Computed values

According to DFT-PBEsol, Cu$_{2}$TlSe$_{2}$ [I4/mmm] ((100) plane strained biaxially by -2.4%) has a lattice constant c of 13.79 angstrom, a density of 8.269 g/cm³, a mean nearest-neighbour (NN) spacing of 2.596 angstrom, a minimum first-shell distance around Tl of 3.286 angstrom, a distance from thallium to the furthest atom in its first coordination sphere of 3.286 angstrom and an ε$_{zz}$ (z normal to the (100) plane) of 2.132 %. Measurements on unstrained Cu2TlSe2 (I4/mmm) find a = 3.857, c = 14.041 Å (300 K, powder X-ray diffraction). At the DFT-PBEsol level, GaAl$_{2}$N$_{3}$ [P3m1] ((10-10) plane strained biaxially by +1.5%) shows a lattice constant c of 7.765 angstrom, a density of 4.170 g/cm³, a mean nearest-neighbour (NN) spacing of 1.913 angstrom, a minimum first-shell distance around N of 1.907 angstrom, a distance from nitrogen to the furthest atom in its first coordination sphere of 1.976 angstrom and an ε$_{zz}$ (z normal to the (10-10) plane) of -0.925 %. According to DFT-r2SCAN, Ti8N5 [P-4m2] (+0.75% biaxial strain in the (100) plane) has a lattice constant c of 8.658 angstrom, a density of 4.951 g/cm³, a mean nearest-neighbour (NN) spacing of 2.058 angstrom, a minimum first-shell distance around N of 2.012 angstrom, a distance from nitrogen to the furthest atom in its first coordination sphere of 2.223 angstrom and an ε$_{zz}$ (z normal to the (100) plane) of -0.665 %. According to DFT-r2SCAN, B$_{13}$C$_{2}$ [R-3m] ((10-10) plane strained biaxially by -1.5%) has a lattice constant c of 11.91 angstrom, a density of 2.515 g/cm³, a mean nearest-neighbour (NN) spacing of 1.619 angstrom, a minimum first-shell distance around C of 1.428 angstrom, a distance from carbon to the furthest atom in its first coordination sphere of 1.601 angstrom and an ε$_{zz}$ (z normal to the (10-10) plane) of 0.558 %. Experiment gives unstrained B13C2 (rhombohedral, R-3m) a = 5.67, c = 12.19 Å (hexagonal axes). Experiment gives unstrained B6.5C (alloy, R-3m) a density of 2.44 g/cm³ (X-ray). At the DFT-PBE level, Ba$_{3}$Ti$_{2}$SnO$_{9}$ [P4/mmm] ((100) plane strained biaxially by +0.8%) shows a lattice constant c of 12.29 angstrom, a density of 6.234 g/cm³, a mean nearest-neighbour (NN) spacing of 2.185 angstrom, a minimum first-shell distance around Ba of 2.848 angstrom, a distance from barium to the furthest atom in its first coordination sphere of 2.970 angstrom and an ε$_{zz}$ (z normal to the (100) plane) of -0.541 %. According to DFT-PBE, Ca$_{4}$PBiO [I4mm] ((100) plane strained biaxially by +0.5%) has a lattice constant c of 16.42 angstrom, a density of 3.957 g/cm³, a mean nearest-neighbour (NN) spacing of 2.605 angstrom, a minimum first-shell distance around P of 2.896 angstrom, a distance from phosphorus to the furthest atom in its first coordination sphere of 3.713 angstrom and an ε$_{zz}$ (z normal to the (100) plane) of -0.260 %. According to DFT-PBE, In$_{5}$Bi$_{3}$ [I4/mcm] (remark: doubtful) has a lattice constant c of 13.33 angstrom. In the lab, it shows a = 8.544, c = 12.68 Å (X-ray powder diffraction). According to DFT-PBEsol, Fe$_{2}$O$_{3}$ [R-3c] ((10-10) plane strained biaxially by +0.5%) has a lattice constant c of 13.28 angstrom, a density of 6.260 g/cm³, a mean nearest-neighbour (NN) spacing of 1.869 angstrom, a minimum first-shell distance around O of 1.867 angstrom, a distance from oxygen to the furthest atom in its first coordination sphere of 1.950 angstrom and an ε$_{zz}$ (z normal to the (10-10) plane) of -0.919 %. Experiment gives unstrained Fe2O3 (hematite, R-3c) a density of 5200 kg/m³ (293 K).